Crystal & Space group & Functional & Remark & ΔH$_{f}$ [eV/atom] & experiment \\
\hline
Fe$_{3}$Mn$_{3}$Ge$_{2}$ & No. 38 & DFT-PBE & - & -0.08 & - \\
Ga$_{2}$Al$_{3}$Sb$_{5}$ & No. 5 & DFT-PBEsol & - & -0.11 & - \\
InTe & No. 160 & r²SCAN+rVV10 & doubtful: it includes the strain energy of another functional's geometry & -0.43 & InTe (I4/mcm): formation enthalpy -71.2 kJ/mol (298.15 K, direct synthesis in a calorimetric bomb) \\
Sn$_{2}$Au$_{7}$Cs$_{4}$ & No. 166 & LAK & doubtful: it includes the strain energy of another functional's geometry & -0.49 & - \\